Computed values

| Formula | Symmetry | System | Method | Result | measured |
|---|---|---|---|---|---|
| SrMoN3 | P1 | Ge substituting for N (site 4 of 6), 1 in 18 | PBEsol | substitution energy 4.34 eV | - |
| InRh3Mg2 | P4/mmm, no. 123 | - | PET-OMat-S (machine-learned potential) | volume 15.8 Å³ per atom | - |
| ZnHg4CdS6 | Cm, no. 8 | (010)-oriented surface, 12.2 Å thick film | PBEsol | ionization potential 5.74 eV | - |
| Mg4Sb2N | I4/mmm, no. 139 | - | r2SCAN+D4 | density of states within about 0.4 eV of the Fermi level 0.375 states/eV per atom | - |
| Ti2Ba2O5 | P4/mmm, no. 123 | Hf replacing Ti, on 1 of 8 sublattice sites | HSE06 | density of states within about 0.4 eV of the Fermi level 0.231 states/eV per atom | - |
| Zn5CdS3Se3 | Cm, no. 8 | Li replacing Zn (site 3 of 5), on 1 of 15 sublattice sites | PET-OMAD-S (machine-learned potential) | substitution energy -0.18 eV | - |
| LaIr2Ga2 | I4/mmm | neutral Ga vacancy, 25-atom cell | r2SCAN+SOC | density of states within about 0.4 eV of the Fermi level 0.513 states/eV per atom | - |
| cubic ZnO2 | - | - | r2SCAN+D4 | theoretical widest gap near the Fermi level 2.922 eV; theoretical gap between filled and empty levels 2.922 eV | ZnO2 (Pa-3): band gap = 4.5 eV (nanostructure, optical measurement) |